PBEsol gives Pb₃SeTe₂ (Immm) (biaxial ε_∥ = +1%, (001) plane) a calculated direct gap E_g,dir of 0.436 eV. HISS predicts that LaWN₃ (Pmc2₁) has a calculated direct gap E_g,dir of 2.347 eV. When LaWN3 (R3c) is measured, the smallest direct gap is 2.2 eV (powder). HSE06 predicts that CsYW₂O₈ (P3̄m1) has a calculated direct gap E_g,dir of 6.293 eV. r2SCAN+D3(BJ) predicts that BSi₂As (I4̄2d) (biaxial ε_∥ = -0.75%, (001) plane) has a calculated direct gap E_g,dir of 0.247 eV. r2SCANh predicts that NaMgBi (R3̄m) has a calculated direct gap E_g,dir of 1.107 eV. M06-2X gives HfHgSe₂ (P3m1) a calculated direct gap E_g,dir of 2.814 eV. sX-LDA predicts that AuInSTe (Cc) has a calculated direct gap E_g,dir of 2.200 eV. PBEsol predicts that cubic CdO₂ (Pa3̄) has a calculated direct gap E_g,dir of 1.292 eV. LDA gives ScAl3N4 (Amm2) (-2.4% uniaxial strain along [010], other dimensions held) a calculated direct gap E_g,dir of 3.146 eV. revPBE0 predicts that BaLaS₂F (P4/nmm) (biaxial ε_∥ = +1%, (100) plane) has a calculated direct gap E_g,dir of 2.171 eV, a strain energy of 1.615 meV per atom and a mean in-plane stress σ_∥ (positive = tensile) of 0.965 GPa. HISS gives Al₂B₂PAs₃ (Cm) a calculated direct gap E_g,dir of 1.505 eV. CAM-B3LYP predicts that CsKSb₂SSe₃ (P1) (under biaxial strain of -2.25% in the (001) plane, other dimensions fixed) has a calculated direct gap E_g,dir of 4.845 eV. PBE0 gives Mg₂CdZnTe₄ (P4̄m2) (at a pressure of 6 GPa) a calculated direct gap E_g,dir of 3.493 eV. HSE12s gives InAl₆N₇ (R3m) a calculated direct gap E_g,dir of 2.644 eV. evGW0@r2SCAN predicts that ScCuSe2 (P-421m) has a calculated direct gap E_g,dir of 1.751 eV. r2SCAN predicts that zinc-blende AlP (+3.6% uniaxial deformation along [111], cell otherwise fixed) has a calculated direct gap E_g,dir of 3.363 eV. As measured, unstrained AlP (F-43m) has a smallest direct gap of 3.56 eV (300 K). PBEsol predicts that α-SnS ([001] axis strained uniaxially by +1%) (remark: doubtful: it relaxed to a cell whose proportions differ from the given one's by over 8%) has a calculated direct gap E_g,dir of 0.691 eV. Experimentally, unstrained SnS (orthorhombic, Pnma) has a smallest direct gap of 1.3 eV (approximate). rev-vdW-DF2 predicts that RbIBr₂ (P6₃/mmc) has a calculated direct gap E_g,dir of 1.688 eV. HLE16 gives LuC₃O₆H₃ (R3m) a calculated direct gap E_g,dir of 4.894 eV. LDA predicts that CaInI₃ (Cmcm) has a calculated direct gap E_g,dir of 2.731 eV. CAM-B3LYP predicts that ZB InP has a calculated direct gap E_g,dir of 3.750 eV. When it is measured, the band gap is 1.34 eV (298 K). DD-RSH-CAM gives monoclinic HfO₂ (P2₁/c) (at a pressure of 4 GPa) a calculated direct gap E_g,dir of 6.850 eV. In experiments on HfO2 (monoclinic, P21/c) at ambient pressure, the smallest direct gap is 5.61 eV (powder, 300 K, diffuse reflectance). vdW-DF3-opt2 predicts that NaAgCdSnS₄ (I4̄) has a calculated direct gap E_g,dir of 0.798 eV. GW (G₀W₀@r2SCAN) predicts that Ti₂CN₄ (P3̄m1) has a calculated direct gap E_g,dir of 2.369 eV.